Simulation summary

| compound | symmetry | case | expt. | method | remark | result |
|---|---|---|---|---|---|---|
| orthorhombic InMoO4 | Cmmm, #65 | - | - | r2SCAN+U | - | In phonon band center 176 cm^-1; Mo phonon band center 242 cm^-1; O phonon band center 443 cm^-1 |
| monoclinic Ba2YCu5S6 | C2/m, #12 | free holes | - | HSE06+SOC | - | thermoelectric power (TEP) at 600 K with doping of 1e+18 per cubic centimetre 617 μV/K; thermoelectric power (TEP) at 600 K with doping of 1e+19 per cubic centimetre 420 μV/K; thermoelectric power (TEP) at 600 K with doping of 1e+20 per cubic centimetre 234 μV/K; thermoelectric power (TEP) at 600 K with doping of 1e+21 per cubic centimetre 94 μV/K |
| PtSeS | P21/m | at 300 K | - | r2SCAN+rVV10 | - | single-grain lattice thermal conductivity κ_l (a axis, 100 nm grain) 1.3 W/(m·K); κ_L along b in a single 100 nm grain 31 W/(m·K); phonon thermal conductivity in the c direction inside one 100 nm grain 28 W/(m·K) |
| tetragonal SrCuF4 | I4/mcm, #140 | - | - | PBEsol+U | - | static dielectric constant ε_0 7.0 |
| fibrous red phosphorus (P) | - | at 600 K | - | r2SCAN+rVV10 | - | κ_ph 3.0 W/(m·K); phonon thermal conductivity of the isotopically pure crystal 3.0 W/(m·K); κ_lat (grain size 100 nm) 2.4 W/(m·K); lattice contribution to the thermal diffusivity 1.7 mm²/s; C_V 1.78 MJ/(m³ K); mode-heat-capacity-weighted average anharmonic linewidth as a percentage of frequency 2.4 |
| rhombohedral CaLaAsS | R3m, #160 | - | - | r²SCAN | - | refractive index n_⊥ for polarisation normal to c 2.907; refractive index n_c (E ∥ c) 2.694 |
| tetragonal B2AsP | I-42d, #122 | negative charge carriers (e⁻) | - | HSE06+SOC | - | thermoelectric power (TEP) at 300 K with doping of 1e+18 per cubic centimetre -473 μV/K; thermoelectric power (TEP) at 300 K with doping of 1e+19 per cubic centimetre -284 μV/K; thermoelectric power (TEP) at 300 K with doping of 1e+20 per cubic centimetre -135 μV/K; thermoelectric power (TEP) at 300 K with doping of 1e+21 per cubic centimetre -38 μV/K |
| orthorhombic Ca2In2O5 | Ima2, #46 | - | - | r²SCAN | signs depend on the cell's orientation | Pockels coefficient r33 -2.51 pm/V; Pockels coefficient r51 1.49 pm/V; Pockels coefficient r13 1.00 pm/V; Pockels coefficient r42 0.49 pm/V; Pockels coefficient r23 0.23 pm/V |
| rhombohedral Y3In3TiS8 | R-3m, #166 | - | - | HSE06+SOC | - | ratio of electrical conductivity to relaxation time at 300 K without doping 0.0034 ×10¹⁸ per Ω m s; ratio of electrical conductivity to relaxation time at 600 K without doping 0.17 ×10¹⁸ per Ω m s; ratio of electrical conductivity to relaxation time at 900 K without doping 0.84 ×10¹⁸ per Ω m s |
| BaPdTeO6 | P312 | at 300 K | - | r²SCAN | - | median velocity of phonons carrying heat along the best-conducting direction 2.0 km/s; median relaxation time τ of the heat carriers in the direction of maximum thermal conductivity 11 ps |
| Cu2CoSnS4 | I-42m | - | Debye temperature 276.4 K (stannite, ceramic, 97% dense, 300 K, from elastic constants, ultrasonic) | r²SCAN | - | phonon cutoff frequency 353 cm^-1; highest LO phonon frequency at Γ 345 cm^-1; average phonon frequency ⟨ω⟩ 204 cm^-1; Debye temperature from the mean lattice vibrational frequency 391 K; largest gap in the vibrational density of states (VDOS) 78 cm^-1; ZPE 37.9 meV atom⁻¹ |
| monoclinic CuBeGaSe3 | Cm, #8 | free holes | - | HSE06+SOC | - | thermoelectric power (TEP) at 600 K with doping of 1e+18 per cubic centimetre 624 μV/K; thermoelectric power (TEP) at 600 K with doping of 1e+19 per cubic centimetre 426 μV/K; thermoelectric power (TEP) at 600 K with doping of 1e+20 per cubic centimetre 229 μV/K; thermoelectric power (TEP) at 600 K with doping of 1e+21 per cubic centimetre 58 μV/K |
| rhombohedral ZnAlPSe | R3m, #160 | - | - | r²SCAN | - | refractive index n_⊥ for polarisation normal to c 2.603; refractive index n_c (E ∥ c) 2.641 |
| orthorhombic Cd2ZnSe3 | Imm2, #44 | - | - | HSE06+SOC | - | intrinsic carrier conc. (T = 900 K) 9.3e+14 per cm³ |
| orthorhombic AgHg2BS4 | Pmn2_1, #31 | free holes | - | r2SCAN+SOC | The undoped crystal's own electrons and holes change the coefficient by 10 μV/K or more up to 10¹⁸ per cm³ at 900 K, and the second set's often at heavier doping and lower temperature too. Those values hang on the gap, and on giving electrons and holes the same relaxation time. r2SCAN usually makes a gap too narrow. HSE06 gives these bands a gap of 1.63 eV | thermoelectric power (TEP) at 600 K with doping of 1e+18 per cubic centimetre 681 μV/K; thermoelectric power (TEP) at 600 K with doping of 1e+19 per cubic centimetre 484 μV/K; thermoelectric power (TEP) at 600 K with doping of 1e+20 per cubic centimetre 291 μV/K; thermoelectric power (TEP) at 600 K with doping of 1e+21 per cubic centimetre 126 μV/K |
| triclinic ordered Hf0.25Zr0.75O2 | P-1, #2 | - | - | r²SCAN | - | E_coh (SOC) 7.55 eV/atom |
| rhombohedral CaBi(BO3)2 | R-3, #148 | at 600 K | - | r²SCAN | - | median phonon mean free path for heat conduction 8.7 nm; median v_g of heat-carrying phonons 2.5 km/s; median heat-carrier lifetime 3.0 ps |
| β-NaFeO2-type ZnGeN2 | - | - | - | r²SCAN | - | specific heat capacity at 300 K 0.429 J g⁻¹ K⁻¹ |
| orthorhombic ScRhSi2 | Pnma, #62 | - | - | r²SCAN | - | superconducting critical temperature T_c at μ* = 0.10 0.00 K; superconducting critical temperature T_c at μ* = 0.16 0.00 K |
| cubic ordered Mg0.25Cd0.75Te | P-43m, #215 | free holes | - | PBEsol on HSE06 bands+SOC | - | high-energy cut-off of the phonon spectrum 32 meV |
| monoclinic BS2 | P2_1/c, #14 | - | - | r²SCAN | - | binding energy E_b of the Frohlich hole polaron 30 meV; Fröhlich binding energy for electrons 18 meV |
| rhombohedral PtSnSi | R-3m, #166 | - | - | r²SCAN | - | plasma energy ħω_p along a 7.8 eV; c-axis plasma frequency 5.5 eV |
| orthorhombic NaLi2AsO4 | Pmn2_1, #31 | - | - | r²SCAN | - | volume per atom 11.4 Å³ per atom |
| Sr3LaNb3O12 | R3 | - | - | r²SCAN | - | largest thickness-shear coupling k² 2.7 %; maximum clamped-film piezoelectric constant e_31,f 1.11 C/m²; maximum energy harvesting figure of merit 2.2 GPa |